PET-OMat-S (machine-learned potential) run on Ru₂PtNi(112̄0) (space group P3m1), slab thickness = 5.4 Å finished: specific surface energy = 2.6 J/m2
SevenNet-0+D3(BJ) (machine-learned potential) run on Bi₂Te₃ (bismuth(III) telluride) (space group R3̄m), isolated sheet, 1L nanosheet finished: energy of cleavage = 0.4 J/m2
PET-MAD-S 1.6 (machine-learned potential) run on HgTe (mercuric telluride) (space group F4̄3m) finished: polycrystalline longitudinal sound velocity = 2.512 km s⁻¹, transverse sound velocity v_t of the polycrystalline aggregate = 1.029 km s⁻¹, Θ_D (elastic) = 105.4 K; vs measured: longitudinal speed of sound = 2.76 km/s (298 K), Debye temperature = 141 K (from elastic constants, from ultrasonic elastic constants)
LDA run on FeAl₂B₆ (space group R3̄m) finished: density of states within about 0.4 eV of the Fermi energy = 0.243 states/eV per atom, spin polarization P close to the Fermi level = 22.50 %, largest atomic spin magnetic moment = 1.709 μ_B